Relaxed structures from a DFT study of C on Sr's site in SrBi2Ta2O9 (Cmc21)

They can include metastable forms and reference structures, such as a clean host or a free molecule. Learned potentials proposed many of the starting structures, and made any amorphous part.

A periodic cell (Bi16CO72Sr7Ta16, charge +2), relaxed in r2SCAN with forces of up to 0.89 eV/Å left:
112
Lattice="0 0 -11.1166 0 11.1055 -5.5583 12.5713 -2.7764 0" pbc="T T T"
O 10.436 8.248 -15.358
O 6.349 8.383 -15.138
O 8.637 4.545 -14.199
O 3.94 7.361 -14.188
Ta 10.479 4.194 -14.038
O 0.034 6.76 -13.96
Ta 2.118 6.904 -13.954
Sr 12.543 6.967 -14.005
Bi 7.539 6.79 -13.584
Bi 5.047 9.523 -13.644
Bi 5.058 4.044 -13.53
O 10.785 5.626 -12.692
O 1.801 8.454 -12.717
O 10.459 2.845 -12.634
O 10.444 8.408 -12.581
O 2.197 5.686 -12.497
O 6.272 5.483 -12.358
O 6.284 8.256 -12.379
O 6.327 2.726 -12.345
O 0.018 4.443 -11.352
O 8.631 1.035 -11.323
Ta 10.506 1.332 -11.268
O 3.941 3.775 -11.293
Sr 12.533 4.177 -11.294
O 8.578 6.661 -11.271
Ta 10.431 6.965 -11.26
Ta 2.122 9.738 -11.252
O 0.001 9.892 -11.308
Ta 2.058 4.087 -11.225
O 3.971 9.41 -11.224
Bi 7.551 -1.179 -10.804
Bi 7.547 4.35 -10.768
Bi 5.003 7.13 -10.8
Bi 5.004 1.616 -10.742
O 10.867 0.024 -9.881
O 1.691 2.725 -9.919
O 10.784 5.514 -9.915
O 1.721 8.277 -9.93
O 10.527 2.765 -9.846
O 2.062 5.484 -9.751
O 10.676 8.326 -9.77
O 2.135 -0.172 -9.689
O 6.27 0.085 -9.577
O 6.319 2.869 -9.57
O 6.237 5.641 -9.586
O 6.335 8.393 -9.601
Sr 12.502 6.739 -8.694
O 8.639 -0.984 -8.57
O 3.932 1.774 -8.607
O 3.962 7.313 -8.59
Ta 10.505 -1.364 -8.54
Ta 2.054 1.409 -8.495
Sr 12.546 1.414 -8.52
Ta 10.428 4.148 -8.461
O 8.585 4.487 -8.534
Ta 2.121 6.975 -8.497
O 0.01 1.143 -8.373
O 0.005 6.811 -8.412
Bi 7.578 1.193 -8.06
Bi 7.479 6.753 -8.066
Bi 5.135 9.578 -8.131
Bi 5.011 3.969 -8
O 1.734 2.878 -7.17
O 10.864 0.029 -7.12
O 10.821 5.633 -7.089
O 10.09 8.331 -7.054
O 1.775 8.537 -7.119
O 10.482 2.787 -7.047
O 2.126 5.707 -6.956
O 2.145 0.165 -6.905
O 6.278 -0.068 -6.829
O 6.307 2.665 -6.817
O 6.253 5.454 -6.789
O 6.312 8.244 -6.84
O 0.026 10.486 -5.988
Sr 12.542 -1.425 -5.809
O 3.939 3.777 -5.769
Sr 12.519 4.102 -5.752
O 8.64 0.977 -5.728
Ta 10.492 1.312 -5.667
Ta 2.102 4.201 -5.734
O 0.026 4.37 -5.7
Ta 10.254 6.934 -5.682
O 8.482 6.531 -5.6
O 4.09 9.385 -5.594
Ta 2.297 9.574 -5.532
Bi 7.544 -1.214 -5.339
Bi 5.094 1.508 -5.333
Bi 5.105 7.054 -5.253
Bi 7.521 4.272 -5.215
O 1.672 2.676 -4.376
O 10.976 5.593 -4.388
O 1.617 8.263 -4.387
O 10.946 -0.084 -4.292
O 10.545 2.766 -4.295
O 2.091 5.455 -4.184
O 1.916 -0.07 -4.076
O 6.275 0.042 -4.062
O 6.283 2.82 -4.012
O 6.25 5.591 -3.988
O 8.517 -1.053 -3.06
Ta 2.246 1.535 -2.997
O 4.046 1.609 -2.951
Sr 12.535 1.446 -2.915
Ta 10.286 -1.387 -2.838
Bi 7.524 1.278 -2.444
O 0.041 0.907 -2.168
O 1.829 2.926 -1.708
O 10.772 0.056 -1.641
O 6.295 -0.082 -1.285
C 0.588 0.231 -1.22
O 1.908 0.247 -1.217

A periodic cell (Bi16CO72Sr7Ta16), relaxed in r2SCAN with forces of up to 1.69 eV/Å left:
112
Lattice="0 0 -11.1166 0 11.1055 -5.5583 12.5713 -2.7764 0" pbc="T T T"
O 10.245 8.361 -15.466
O 1.636 8.472 -15.464
O 6.351 8.378 -15.126
O 8.637 4.551 -14.16
O 3.93 7.366 -14.171
O 0.004 6.751 -14.104
Ta 10.484 4.185 -14.019
Ta 2.092 6.963 -14.02
Sr 12.567 6.947 -13.92
Bi 7.536 6.719 -13.55
Bi 5.051 9.518 -13.554
Bi 4.971 3.938 -13.5
O 1.739 2.8 -12.667
O 10.469 2.77 -12.72
O 2.128 5.547 -12.724
O 10.467 8.298 -12.702
O 10.857 5.546 -12.647
O 1.709 8.318 -12.643
O 6.288 8.194 -12.356
O 6.294 2.675 -12.316
O 6.25 5.434 -12.339
O 8.641 1.053 -11.347
O 3.928 3.79 -11.332
O 0.004 4.479 -11.313
O 8.6 6.555 -11.329
O 12.567 7.172 -11.276
O 3.966 9.345 -11.334
Ta 10.524 1.348 -11.224
Ta 2.05 4.126 -11.223
Sr 12.569 4.198 -11.218
Ta 10.44 6.957 -11.232
Ta 2.118 9.736 -11.235
C 0.075 0.716 -11.142
Bi 7.516 4.302 -10.772
Bi 5.02 7.103 -10.806
Bi 7.553 -1.211 -10.739
Bi 5.011 1.568 -10.72
O 2.269 0.045 -9.932
O 10.498 2.874 -9.928
O 2.09 5.666 -9.941
O 10.446 8.392 -9.923
O 10.824 0.104 -9.801
O 1.745 2.901 -9.784
O 10.859 5.612 -9.844
O 1.708 8.395 -9.843
O 6.272 0.087 -9.555
O 6.238 5.632 -9.593
O 6.332 8.381 -9.586
O 6.283 2.869 -9.544
O 12.561 -1.659 -8.533
Ta 10.481 -1.367 -8.497
O 8.62 -0.956 -8.515
Ta 2.062 1.411 -8.497
O 3.938 1.78 -8.532
Ta 10.467 4.19 -8.455
O 8.619 4.544 -8.539
O -0.001 6.772 -8.453
Sr 12.568 6.942 -8.521
Ta 2.11 6.967 -8.458
O 3.948 7.349 -8.537
Sr 12.564 1.419 -8.443
Bi 7.474 6.726 -8.083
Bi 5.129 9.553 -8.076
Bi 7.552 1.185 -7.965
Bi 4.965 3.93 -7.956
O 2.087 -0.041 -7.156
O 2.118 5.514 -7.156
O 10.88 -0.034 -7.07
O 1.681 2.734 -7.069
O 10.458 2.746 -7.145
O 10.302 8.242 -7.146
O 10.875 5.609 -7.028
O 1.691 8.379 -7.024
O 6.288 -0.118 -6.774
O 6.261 2.655 -6.754
O 6.243 5.43 -6.798
O 6.334 8.221 -6.824
O 8.623 0.996 -5.757
O 12.57 1.635 -5.752
O 3.933 3.753 -5.767
Sr 12.564 -1.403 -5.658
Ta 10.489 1.357 -5.67
Ta 2.081 4.136 -5.671
Sr 12.569 4.141 -5.676
O 8.42 6.526 -5.667
Ta 10.181 6.923 -5.664
O 12.529 7.868 -5.677
O 4.148 9.341 -5.672
Ta 2.379 9.699 -5.671
Bi 7.603 -1.189 -5.206
Bi 4.985 1.516 -5.168
Bi 7.466 4.22 -5.214
Bi 5.109 7.041 -5.23
O 2.111 0.069 -4.374
O 10.485 2.859 -4.395
O 2.093 5.64 -4.401
O 10.886 0.046 -4.287
O 1.679 2.823 -4.283
O 10.93 5.688 -4.347
O 6.275 0.042 -3.993
O 6.265 2.817 -3.984
O 6.242 5.578 -3.996
O 12.561 -1.664 -2.981
O 8.642 -0.976 -3.028
O 3.923 1.754 -3.006
Sr 12.568 1.408 -2.86
Ta 10.495 -1.375 -2.835
Ta 2.058 1.404 -2.839
Bi 7.586 1.204 -2.373
O 2.211 -0.096 -1.595
O 10.834 0.016 -1.544
O 6.305 -0.108 -1.228

A periodic cell (Bi16CO72Sr7Ta16, charge +1, atomic moments summing to 0.7 μB), relaxed in r2SCAN with forces of up to 0.36 eV/Å left:
112
Lattice="0 0 -11.1166 0 11.1055 -5.5583 12.5713 -2.7764 0" pbc="T T T"
O 10.304 8.367 -15.451
O 1.703 8.355 -15.422
O 6.3 8.403 -15.124
O 8.605 4.551 -14.138
O 3.958 7.327 -14.143
O 12.569 3.907 -14.024
Ta 10.452 4.217 -14.042
Sr 12.567 6.902 -14.028
Ta 2.111 7 -14.044
Bi 5.048 3.974 -13.615
Bi 7.507 6.761 -13.569
Bi 5.053 9.566 -13.563
O 2.23 5.536 -12.668
O 10.858 5.539 -12.66
O 1.712 8.308 -12.654
O 10.582 8.321 -12.724
O 10.328 2.773 -12.643
O 6.297 2.69 -12.358
O 6.3 8.243 -12.357
O 6.24 5.46 -12.347
O 0.004 4.508 -11.423
O 8.622 6.606 -11.388
O 3.949 9.381 -11.369
Ta 10.554 1.422 -11.314
Ta 2.026 4.202 -11.325
O 0 9.919 -11.281
Ta 10.468 6.92 -11.203
Sr -0.001 6.99 -11.231
Ta 2.104 9.697 -11.2
O 3.812 3.633 -11.139
O 8.786 0.846 -11.048
Bi 7.536 -1.19 -10.807
Bi 5.047 1.581 -10.828
Bi 7.536 4.356 -10.779
Bi 5.046 7.141 -10.777
C 0.008 1.94 -9.95
O 10.44 8.376 -9.955
O 11.365 -0.126 -9.917
O 2.285 0.048 -9.908
O 1.221 2.653 -9.92
O 2.029 5.5 -9.85
O 10.833 5.561 -9.882
O 1.742 8.339 -9.877
O 10.578 2.727 -9.839
O 6.268 0.085 -9.565
O 6.302 2.881 -9.583
O 6.288 5.667 -9.575
O 6.297 8.448 -9.573
O 0.01 1.118 -8.853
O 8.615 4.519 -8.572
O 8.581 -0.988 -8.516
O 3.989 1.82 -8.54
O 0.011 6.792 -8.495
O 3.961 7.328 -8.547
Ta 10.356 -1.416 -8.43
Ta 2.22 1.36 -8.432
Ta 10.462 4.183 -8.434
Ta 2.109 6.963 -8.429
Sr 0.001 9.732 -8.416
Sr 0.003 4.351 -8.345
Bi 7.504 1.266 -8.003
Bi 5.058 4.057 -8.004
Bi 7.573 6.795 -7.968
Bi 4.996 9.517 -7.967
O 2.014 -0.023 -7.179
O 10.908 -0.018 -7.177
O 1.666 2.746 -7.17
O 10.405 8.241 -7.201
O 10.487 2.758 -7.109
O 2.106 5.513 -7.128
O 10.855 5.529 -7.089
O 1.715 8.291 -7.075
O 6.265 -0.068 -6.791
O 6.287 2.714 -6.793
O 6.292 5.485 -6.796
O 6.301 8.246 -6.792
O 8.634 1.003 -5.797
O 3.944 3.769 -5.799
O 8.646 6.519 -5.789
O 3.923 9.3 -5.806
Ta 10.471 1.365 -5.674
Ta 2.101 4.143 -5.672
Sr 12.566 4.189 -5.674
O 0.007 4.408 -5.75
Ta 10.502 6.996 -5.69
O 12.57 7.119 -5.694
Ta 2.066 9.776 -5.691
Sr 0.002 1.356 -5.636
Bi 7.562 -1.21 -5.199
Bi 5.011 1.567 -5.213
Bi 7.561 4.378 -5.232
Bi 4.994 7.151 -5.209
O 10.885 -0.004 -4.366
O 2.116 0.057 -4.408
O 1.695 2.775 -4.357
O 10.47 2.771 -4.318
O 2.104 5.561 -4.336
O 10.862 5.569 -4.309
O 6.294 0.126 -4.023
O 6.31 2.847 -3.993
O 6.226 5.598 -4.007
O 12.563 -1.641 -3.068
O 8.652 -0.981 -3.054
O 3.922 1.769 -3.028
Sr 0.002 4.167 -2.958
Ta 10.519 -1.36 -2.865
Ta 2.058 1.416 -2.863
Bi 7.518 1.201 -2.527
O 2.141 -0.108 -1.659
O 10.842 0.043 -1.601
O 1.712 2.803 -1.595
O 6.306 -0.075 -1.241

A periodic cell (Bi16CO72Sr7Ta16, charge +2), relaxed in r2SCAN with forces of up to 0.84 eV/Å left:
112
Lattice="0 0 -11.1166 0 11.1055 -5.5583 12.5713 -2.7764 0" pbc="T T T"
O 10.055 8.366 -15.447
O 1.668 8.526 -15.407
O 6.326 8.384 -15.147
O 3.929 7.328 -14.157
O 12.568 3.989 -14.111
O 8.59 4.484 -14.149
Ta 10.431 4.144 -14.013
Ta 2.09 6.945 -13.988
Sr 12.492 6.749 -13.805
Bi 7.506 6.752 -13.56
Bi 5.04 9.553 -13.552
Bi 4.971 3.955 -13.526
O 2.083 5.44 -12.792
O 10.503 2.721 -12.711
O 10.658 8.284 -12.745
O 1.675 2.691 -12.59
O 10.778 5.482 -12.608
O 1.716 8.241 -12.591
O 6.276 8.221 -12.368
O 6.329 2.691 -12.349
O 6.236 5.454 -12.338
O 8.612 1.065 -11.407
O 3.925 3.775 -11.403
O 8.574 6.648 -11.359
O 3.939 9.406 -11.404
Ta 10.47 1.335 -11.202
Ta 2.057 4.071 -11.245
Sr 12.518 4.158 -11.186
O 0.003 4.407 -11.204
Ta 10.418 6.953 -11.211
O 12.563 7.106 -11.232
Ta 2.087 9.72 -11.217
Bi 7.46 -1.262 -10.873
Bi 5.117 1.55 -10.874
Bi 7.515 4.319 -10.786
Bi 5.027 7.086 -10.826
C 0.561 0.266 -10.158
O 1.884 0.243 -10.141
O 2.145 5.682 -10.038
O 10.459 2.858 -9.915
O 10.428 8.4 -9.938
O 10.799 5.616 -9.834
O 1.763 8.432 -9.811
O 10.662 0.064 -9.745
O 1.885 2.908 -9.688
O 6.288 0.083 -9.606
O 6.288 2.863 -9.578
O 6.24 5.633 -9.587
O 6.302 8.39 -9.604
O 0.019 0.956 -9.205
Ta 10.243 -1.383 -8.472
Sr 12.514 1.421 -8.466
O 8.608 4.557 -8.491
O 0.014 6.751 -8.538
Ta 2.113 6.874 -8.524
Sr 12.528 6.944 -8.492
O 3.941 7.331 -8.51
Ta 10.451 4.195 -8.428
O 8.469 -1.082 -8.26
Ta 2.25 1.506 -8.343
O 4.051 1.609 -8.337
Bi 7.499 6.756 -8.061
Bi 5.09 9.554 -8.131
Bi 7.488 1.235 -7.981
Bi 5.022 4.025 -7.961
O 1.909 -0.108 -7.323
O 2.099 5.41 -7.25
O 10.404 8.206 -7.16
O 10.949 -0.107 -7.098
O 10.494 2.724 -7.148
O 1.602 2.649 -7.018
O 10.924 5.572 -7.012
O 1.661 8.244 -7.011
O 6.239 -0.073 -6.769
O 6.28 2.698 -6.767
O 6.227 5.475 -6.807
O 6.32 8.293 -6.813
O 8.637 0.975 -5.805
O 3.898 3.747 -5.828
O 0.01 4.389 -5.754
O 8.477 6.529 -5.778
Ta 2.262 9.566 -5.809
Ta 10.49 1.323 -5.685
O 4.05 9.408 -5.686
Sr 12.516 -1.444 -5.577
Sr 12.509 4.107 -5.637
Ta 2.061 4.179 -5.628
Ta 10.239 6.952 -5.643
O 12.565 7.759 -5.388
Bi 7.572 -1.2 -5.247
Bi 4.991 1.525 -5.183
Bi 7.484 4.248 -5.204
Bi 5.067 7.054 -5.203
O 2.118 0.143 -4.478
O 2.108 5.711 -4.473
O 10.477 2.814 -4.391
O 10.859 0.038 -4.28
O 10.86 5.65 -4.312
O 1.705 2.876 -4.233
O 6.269 0.039 -4.002
O 6.27 2.823 -4.002
O 6.232 5.597 -4.018
O 12.555 -1.653 -3.043
O 8.634 -0.994 -2.982
O 3.907 1.741 -2.959
Ta 10.495 -1.376 -2.807
Ta 2.039 1.387 -2.845
Sr 12.53 1.385 -2.822
Bi 7.614 1.194 -2.448
O 2.108 -0.194 -1.686
O 10.844 -0.014 -1.504
O 6.264 -0.058 -1.255

A periodic cell (Bi36CO162Sr17Ta36, charge +2), relaxed in r2SCAN with forces of up to 0.11 eV/Å left:
252
Lattice="12.5713 8.3291 0 12.5713 -8.3291 0 0 0 -16.6749" pbc="T T T"
O 12.589 7.802 -16.497
Bi 5.147 1.499 -16.445
Bi 20.016 1.49 -16.414
Bi 7.586 -1.246 -16.319
Bi 17.543 -1.228 -16.304
Bi 7.473 4.311 -16.335
Bi 17.683 4.298 -16.316
C 0.574 0.286 -15.693
O 1.901 0.256 -15.669
O 14.716 -2.656 -15.559
O 14.652 2.93 -15.574
O 10.458 -2.694 -15.525
O 10.491 2.866 -15.514
O 10.869 0.065 -15.402
O 14.284 0.097 -15.38
O 22.645 0.054 -15.443
O 10.901 5.676 -15.427
O 14.235 5.764 -15.407
O 10.672 -5.484 -15.291
O 14.5 -5.426 -15.237
O 6.312 0.081 -15.156
O 6.367 -2.714 -15.12
O 18.78 -2.718 -15.114
O 18.846 0.068 -15.126
O 6.287 2.83 -15.131
O 18.847 2.833 -15.12
O 12.605 -7.369 -14.755
O 8.609 4.557 -14.177
O 16.516 4.576 -14.18
O 12.581 -1.623 -14.103
O 8.622 -1.011 -14.128
O 16.524 -1 -14.118
O 12.575 4.006 -14.081
Sr 12.552 -4.139 -14.029
Ta 10.47 -1.386 -14.032
Ta 14.668 -1.386 -14.027
Sr 12.566 1.409 -13.988
Ta 22.832 1.404 -14.008
Ta 10.436 4.17 -14.023
Ta 14.686 4.172 -14.018
Ta 14.852 -6.816 -13.883
O 4.08 1.591 -13.827
O 21.056 1.684 -13.776
Sr 12.519 6.755 -13.801
Bi 7.523 -4.327 -13.509
Bi 17.644 -4.3 -13.52
Bi 5.064 -1.543 -13.536
Bi 20.068 -1.524 -13.549
Bi 7.556 1.218 -13.539
Bi 17.567 1.218 -13.52
O 1.894 -0.091 -12.868
O 10.481 -2.868 -12.755
O 14.68 -2.892 -12.778
O 23.267 -0.048 -12.75
O 10.441 2.712 -12.755
O 14.714 2.693 -12.796
O 10.991 -5.666 -12.649
O 14.172 -5.666 -12.574
O 10.868 -0.05 -12.629
O 14.278 -0.064 -12.612
O 10.798 5.484 -12.595
O 14.313 5.48 -12.596
O 6.306 -2.86 -12.331
O 18.824 -2.849 -12.337
O 6.294 -0.077 -12.345
O 18.849 -0.072 -12.334
O 6.356 2.727 -12.318
O 18.781 2.729 -12.303
O 8.663 -4.585 -11.385
O 16.483 -4.585 -11.382
O 3.96 -1.636 -11.425
O 21.165 -1.629 -11.395
O 12.59 -3.899 -11.303
O 8.623 1.024 -11.336
O 16.517 1.025 -11.341
O 12.577 1.653 -11.336
Ta 10.504 -4.19 -11.249
Ta 14.656 -4.135 -11.199
Ta 2.107 -1.389 -11.224
Sr 12.559 -1.378 -11.219
Ta 23.012 -1.384 -11.216
Ta 10.469 1.374 -11.236
Ta 14.661 1.378 -11.231
Sr 12.563 4.174 -11.167
O 12.578 7.098 -11.23
Sr 12.542 -6.999 -11.123
Bi 5.048 1.56 -10.775
Bi 20.096 1.562 -10.784
Bi 7.557 -1.201 -10.732
Bi 17.585 -1.191 -10.728
Bi 7.521 4.331 -10.732
Bi 17.62 4.325 -10.737
O 10.454 -2.72 -9.967
O 14.736 -2.656 -9.985
O 23.021 0.101 -9.964
O 2.121 0.156 -10.041
O 10.471 2.853 -9.953
O 14.68 2.892 -9.993
O 10.878 0.056 -9.852
O 10.886 -5.5 -9.84
O 14.262 -5.456 -9.814
O 14.27 0.085 -9.829
O 10.787 5.625 -9.834
O 14.375 5.655 -9.821
O 6.305 -2.669 -9.558
O 18.832 -2.669 -9.554
O 6.284 0.111 -9.553
O 6.301 2.885 -9.563
O 18.848 2.886 -9.563
O 18.866 0.109 -9.549
O 12.58 -1.635 -8.55
O 8.633 -1.003 -8.559
O 3.954 1.779 -8.564
O 21.189 1.789 -8.556
O 12.574 -7.194 -8.52
Ta 14.677 -6.918 -8.454
O 16.507 -0.973 -8.534
O 12.573 3.974 -8.548
O 8.592 4.51 -8.523
O 16.55 4.513 -8.497
Ta 10.46 -6.916 -8.442
Sr 12.556 -4.156 -8.404
Ta 10.48 -1.379 -8.446
Ta 14.663 -1.371 -8.438
Sr 12.55 1.425 -8.429
Ta 10.446 4.182 -8.438
Ta 14.697 4.176 -8.436
Sr 12.568 6.928 -8.415
Bi 7.567 -4.355 -7.974
Bi 17.58 -4.356 -7.965
Bi 5.038 -1.567 -7.961
Bi 20.103 -1.564 -7.958
Bi 7.545 1.226 -7.97
Bi 17.608 1.227 -7.97
O 14.691 -2.861 -7.193
O 10.473 -2.843 -7.165
O 2.13 -0.102 -7.225
O 23.013 -0.067 -7.176
O 10.474 2.717 -7.157
O 14.672 2.675 -7.202
O 10.876 -5.596 -7.061
O 14.277 -5.616 -7.051
O 10.874 -0.041 -7.062
O 10.851 5.51 -7.061
O 14.239 -0.059 -7.046
O 14.283 5.485 -7.047
O 6.325 -2.869 -6.775
O 18.831 -2.879 -6.771
O 6.297 -0.105 -6.78
O 18.856 -0.104 -6.774
O 6.293 2.684 -6.774
O 18.859 2.69 -6.767
O 8.626 -4.564 -5.771
O 16.518 -4.577 -5.771
O 3.963 -1.768 -5.769
O 21.179 -1.77 -5.759
O 8.625 1.017 -5.754
O 16.512 0.992 -5.776
Ta 14.666 -4.184 -5.654
O 12.581 -3.926 -5.729
Ta 2.117 -1.38 -5.672
Ta 23.024 -1.377 -5.666
Ta 14.659 1.348 -5.687
O 12.571 1.652 -5.719
Sr 12.553 4.182 -5.663
O 12.57 7.184 -5.745
Sr 12.572 -6.948 -5.647
Ta 10.474 -4.191 -5.647
Sr 12.552 -1.406 -5.63
Ta 10.478 1.39 -5.643
Bi 7.584 -1.201 -5.248
Bi 17.578 -1.207 -5.224
Bi 4.995 1.578 -5.162
Bi 7.519 4.319 -5.224
Bi 17.643 4.314 -5.24
Bi 20.149 1.569 -5.147
O 10.443 -2.697 -4.389
O 14.713 -2.676 -4.415
O 2.12 0.093 -4.419
O 23.024 0.066 -4.377
O 14.713 2.882 -4.429
O 10.867 -5.501 -4.273
O 14.284 -5.483 -4.254
O 10.87 0.053 -4.279
O 14.275 0.075 -4.267
O 10.458 2.864 -4.348
O 10.877 5.614 -4.281
O 14.272 5.632 -4.268
O 6.337 -2.688 -4.043
O 18.826 -2.693 -4.029
O 6.291 0.053 -3.992
O 18.857 0.068 -3.985
O 6.3 2.85 -3.996
O 18.848 2.854 -3.99
O 12.572 -7.187 -3.042
O 12.577 -1.624 -2.979
O 8.629 -0.99 -2.959
O 16.517 -0.988 -2.961
O 3.924 1.751 -2.991
O 21.224 1.763 -2.986
O 12.591 3.963 -2.95
Ta 14.684 4.139 -2.963
O 16.509 4.593 -2.974
Ta 10.477 -1.392 -2.874
Ta 14.667 -1.388 -2.877
Sr 12.558 1.406 -2.871
Ta 10.486 4.232 -2.864
O 8.644 4.606 -2.939
Sr 12.559 6.981 -2.95
Ta 10.521 -6.932 -2.826
Ta 14.625 -6.924 -2.84
Sr 12.575 -4.17 -2.832
Bi 5.139 -1.557 -2.553
Bi 20.041 -1.58 -2.508
Bi 7.596 1.209 -2.459
Bi 7.608 -4.341 -2.401
Bi 17.535 -4.335 -2.412
Bi 17.565 1.205 -2.439
O 2.134 -0.156 -1.651
O 14.642 -2.865 -1.619
O 10.516 -2.833 -1.586
O 23.009 -0.107 -1.594
O 14.688 2.708 -1.646
O 10.491 2.765 -1.58
O 10.873 -5.568 -1.516
O 14.281 -5.614 -1.478
O 10.884 -0.025 -1.513
O 14.269 -0.046 -1.495
O 14.232 5.513 -1.46
O 10.955 5.6 -1.454
O 18.786 -2.852 -1.248
O 6.347 -2.837 -1.25
O 6.287 -0.036 -1.228
O 18.869 -0.038 -1.199
O 6.304 2.689 -1.242
O 18.845 2.697 -1.224
O 8.629 -4.518 -0.292
O 16.52 -4.527 -0.304
O 21.071 -1.788 -0.195
O 8.629 1.041 -0.247
O 16.518 1.032 -0.216
O 12.578 1.629 -0.19
Ta 14.846 6.813 -0.238
Ta 10.493 -4.24 -0.096
Ta 14.658 -4.222 -0.097
O 12.584 -3.951 -0.069
O 4.063 -1.69 -0.1
Sr 12.572 -1.413 -0.093
Ta 22.833 -1.356 -0.076
Ta 10.478 1.373 -0.124
Ta 14.664 1.381 -0.122
Sr 12.543 4.114 -0.085
